Calculated properties

cubic PdSe<sub>2</sub> (under biaxial strain of +1.6% in the (111) plane) was studied in PET-MAD-S 1.6 (machine-learned potential), where its cell volume per atom equals 20.8 A^3/atom. As measured, unstrained PdSe2 (Pbca) has a volume of 21.20 Å³/atom (diffraction). 2H-NbLiS<sub>2</sub> (under 4 GPa pressure) was studied in GW (G0W0@PBE), where its calculated smallest direct gap equals 1.980 eV. A free-standing 2D crystal of WSe<sub>2</sub> was studied in MACE-MPA-0 (machine-learned potential) (remark: without LO-TO splitting), where its ω<sub>max</sub>(Γ) equals 296 cm^-1. Rb4HgNi3F12 in R-3m was studied in PBE+U, where its a-axis length equals 6.145 Å and its cell length c equals 30.66 Å. Within PET-OMat-S (machine-learned potential), Pt<sub>3</sub>Pd<sub>3</sub>FeMn in Amm2 is found to have a bulk modulus B<sub>0</sub> of 173 GPa. CSi<sub>9</sub> in I-4m2 was studied in SevenNet-l3i5 (machine-learned potential) (remark: without LO-TO splitting), where its ω<sub>max</sub>(Γ) equals 625 cm^-1. ZnCdSrAs<sub>2</sub> in P3m1 (+3% equibiaxial strain in (0001), other strain components zero) was studied in SevenNet-l3i5 (machine-learned potential), where its wavenumber of the lowest-lying optical phonon at the Brillouin zone centre (negative if imaginary) equals 56.30 cm^-1. cubic ZrO<sub>2</sub> was studied in DFT (LDA) (remark: without LO-TO splitting), where its ω<sub>max</sub>(Γ) equals 580 cm^-1. In the lab, ZrO2 (monoclinic, P21/c) shows a highest zone-centre phonon of 753 cm⁻¹ (powder, Raman spectroscopy).